Q: What does PET-MAD-S 1.6+D3(BJ) (machine-learned potential) give for MgAs₃P [Pc, No. 7]?
A: The bulk modulus is 51 GPa.

Q: What does PBEsol give for TaWMo₂ [C2/m, No. 12]?
A: The bulk modulus is 274 GPa.

Q: What does PET-OMat-S (machine-learned potential) give for K2CrH5 [P4/mmm] (remark: not the ground state)?
A: The bulk modulus is 20 GPa.

Task: estimate the MACE-MPA-0 (machine-learned potential) result for ZnP2 [P63/mmc].
Answer: bulk modulus 50 GPa
Experimentally, ZnP2 (P43212) has a bulk modulus of 63.6 GPa (by ultrasound, on a single crystal).

Q: What does PBEsol give for Ni₃AgAu₂In₆ [R3̄, No. 148]?
A: The bulk modulus is 97 GPa.

Q: What does PBEsol give for SrLa₂Se₃ [P3̄m1, No. 164]?
A: The bulk modulus is 64 GPa.

Q: What does PET-OMat-S (machine-learned potential) give for BaRu₂GeAs [I4mm, No. 107]?
A: The bulk modulus is 60 GPa.

Task: estimate the HSE06 result for NbTiSi₂ [Amm2, No. 38].
Answer: bulk modulus 183 GPa

Task: estimate the PBEsol result for Mg₄ScAg [P4/mmm, No. 123].
Answer: bulk modulus 49 GPa

Q: What does HISS give for Ba2PbV6O18 [C222]?
A: The bulk modulus is 57 GPa.

Q: What does PET-MAD-S 1.6 (machine-learned potential) give for CdBe₃S₂Te₂ [Pm, No. 6]?
A: The bulk modulus is 62 GPa.

Task: estimate the PBEsol result for Sc₆AlSnC₂ [Fm3̄m, No. 225].
Answer: bulk modulus 108 GPa

Q: What does PBEsol give for MgCd₃SeTeS₂ [Amm2, No. 38]?
A: The bulk modulus is 51 GPa.

Task: estimate the PET-OMAD-S (machine-learned potential) result for K₂HfNbO₆ [Fm3̄m, No. 225].
Answer: bulk modulus 160 GPa

Q: What does PBEsol give for Al₂In₂AsBi₃ [Pmm2, No. 25]?
A: The bulk modulus is 43 GPa.

Task: estimate the PET-OMAD-S (machine-learned potential) result for CaIn2O4 [Cmcm].
Answer: bulk modulus 142 GPa

Q: What does r2SCAN give for V₄In₃ [P6/mmm, No. 191] (remark: not the ground state; doubtful)?
A: The bulk modulus is 119 GPa.

Task: estimate the PET-OMat-S (machine-learned potential) result for Ta₆GeSi₂ [P6̄2m, No. 189].
Answer: bulk modulus 198 GPa

Q: What does PET-OMAD-S (machine-learned potential) give for Cs₂Li₂SeTe [P4mm, No. 99]?
A: The bulk modulus is 18 GPa.

Q: What does PBEsol give for Cu₂HgIn₂S₅ [Cm, No. 8]?
A: The bulk modulus is 72 GPa.

Q: What does PBEsol give for YAl₂S₃ [P3̄m1, No. 164]?
A: The bulk modulus is 83 GPa.

Q: What does PBEsol give for Hf₂ZrTe₃H₆ [Cm, No. 8]?
A: The bulk modulus is 97 GPa.

Q: What does PBEsol give for Li₂Lu₂STe₃ [C2, No. 5]?
A: The bulk modulus is 26 GPa.

Task: estimate the PBEsol result for TiRuIrAl [F4̄3m, No. 216].
Answer: bulk modulus 247 GPa

Q: What does MACE-MPA-0 (machine-learned potential) give for Sn₂SiGeSe₆ [R3, No. 146]?
A: The bulk modulus is 47 GPa.

Q: What does SevenNet-l3i5 (machine-learned potential) give for Pb₂AlTaO₆ [Fm3̄m, No. 225]?
A: The bulk modulus is 177 GPa.

Q: What does PBEsol give for MgHfAsP [P2/m, No. 10]?
A: The bulk modulus is 90 GPa.

Task: estimate the PET-OMat-S (machine-learned potential) result for LiN₃ [R3̄m, No. 166] (remark: doubtful: the cell is unstable against strain in DFT).
Answer: bulk modulus 33 GPa
In experiments on LiN3 (C2/m), the bulk modulus is 19.1 GPa (equation of state).

Task: estimate the SevenNet-0 (machine-learned potential) result for PdGaO₂ [R3̄m, No. 166].
Answer: bulk modulus 170 GPa

Q: What does MACE-MPA-0 (machine-learned potential) give for WMoSiGe₃ [Cm, No. 8]?
A: The bulk modulus is 180 GPa.

Task: estimate the PBEsol result for HgZn₄Se₃Te₂ [Imm2, No. 44].
Answer: bulk modulus 56 GPa

Q: What does PBEsol give for Lu₂NbBiO₈ [C2, No. 5]?
A: The bulk modulus is 146 GPa.